Task: estimate the HSEsol result for chalcopyrite MgSiAs2 in I-42d, no. 122.
Answer: computed band gap 1.70 eV
Experimentally, it has an optical gap of 1.83 eV (at an unstated temperature).

Q: What does DFT (r2SCAN) give for the manganese iron germanide Mn8FeGe in I4_1/amd, no. 141?
A: The computed band gap is 0.00 eV.

Q: What does hybrid DFT (HSE06) give for NbSiBr6Cl2 in C2/m?
A: The computed band gap is 1.99 eV.

Task: estimate the hybrid DFT (HSE06) result for rhombohedral CsGeCl3 in R3m, no. 160.
Answer: computed band gap 2.81 eV

Q: What does r2SCAN+rVV10 give for N2S3O2 in P2_1, no. 4?
A: The computed band gap is 2.24 eV.

Q: What does DFT (r2SCAN) give for the magnesium nickel chromium oxide MgNiCrO4 in Imma, no. 74?
A: The computed band gap is 0.00 eV.

Q: What does DFT (r2SCAN) give for NaMn2AsTe in P4mm, no. 99?
A: The computed band gap is 0.81 eV.

Task: estimate the PBE0 result for SrSnN2 in R-3m.
Answer: computed band gap 2.95 eV